| Crystal | Symmetry | Case | Functional | Result | measured |
|---|---|---|---|---|---|
| ordered In0.2Al0.8Sb | Imm2 | - | the RPA on the bulk modulus (on r²SCAN's orbitals) | bulk modulus by the RPA 54.7 GPa | - |
| Co2CuGe2 | P3m1 | - | r²SCAN | density 8.34 g/cm³; energy above competing phases 114 meV/atom; cohesive energy 4.19 eV/atom; states at Fermi level 0.45 per eV per atom | - |
| ordered Zr0.5Ti0.5Co | Fm-3m | - | r²SCAN | density 7.12 g/cm³; energy above competing phases 40 meV/atom; cohesive energy 5.28 eV/atom; states at Fermi level 0.54 per eV per atom | - |
| Ca2CuIn3 | Cm | - | r²SCAN | formation energy -0.5 eV/atom | - |
| CsAlS2 | C2/c | - | AFQMC on cohesion (with the RPA's size correction) | cohesive energy by AFQMC 4.177 eV per atom; share of the cohesive energy that comes from correlation 31 % | - |
| FeAl6Sn2 | P-62m | - | r²SCAN | shear modulus 40 GPa; Young's modulus 101 GPa | - |
| Hg3Ga2Se6 | R3 | - | HSE06 | bulk modulus in HSE06 34.7 GPa; shear modulus in HSE06 16 GPa; Young's modulus in HSE06 42 GPa | - |
| SrZnAsF | P4/nmm | - | HSE06 | calculated band gap 1.5 eV | - |
| (110) PrSn2 surface | Cmmm | - | r²SCAN+rVV10 | work function 4.1 eV | - |
| C3N3Cl3 (cyanuric chloride) | C2/c | - | GW (G0W0 from r²SCAN) | calculated band gap 6.6 eV | - |
| ThRu | Cmcm | - | r²SCAN | shear modulus 32 GPa; Young's modulus 89 GPa | - |
| Ag2ZnSiO4 | Pc | - | r²SCAN+rVV10 | density 6.06 g/cm³; energy above competing phases 10 meV/atom; cohesive energy 4.66 eV/atom | - |
| Sc3Fe7B2 | P63/mmc | - | r²SCAN | bulk modulus 147 GPa | - |
| Ca4NiCo3Si8O24 | P1 | - | r²SCAN | volume 11 Å³/atom | - |
| CsDyCdSe3 | Cmcm | - | r²SCAN+rVV10 | volume 31 Å³/atom | volume 31.00 Å³/atom (153 K, diffraction) |
| Sc12Co6Te | Im-3 | - | r²SCAN | largest atomic moment 0.55 μB; magnetisation 0.03 T; size of the spin polarisation at Fermi level 42 %; lead of parallel spins over the best other order 6 meV per magnetic atom | - |
| Cu3NbO4 | I-42m | - | HSE06 | calculated least direct gap 1.44 eV; calculated band gap with spin-orbit coupling 1.35 eV | - |
| GdNi3 | R-3m | (01-12) surface | r²SCAN | work function 3.6 eV | - |
| Mg2ZnP2 | P3m1 | (0001) surface | r²SCAN+rVV10 | surface energy 0.8 J/m2 | - |
| ilmenite-type magnesium metastannate | R-3 | - | AFQMC on cohesion (against r²SCAN) | correction by AFQMC to the cohesive energy 0.00 eV per atom | - |
| Mg4Pt2Ag | I4/mmm | - | r²SCAN | magnetic moment 0.0 μB/atom | - |
| CsPO3 (cesium metaphosphate) | Pnma | - | HSE06 | calculated band gap 6.5 eV | - |
| Rb2Pb2Te3 | C2/c | - | r²SCAN+rVV10 | magnetic moment 0.0 μB/atom | - |
| Si2BP | Pmm2 | - | r²SCAN | shear modulus 99 GPa; Young's modulus 233 GPa | - |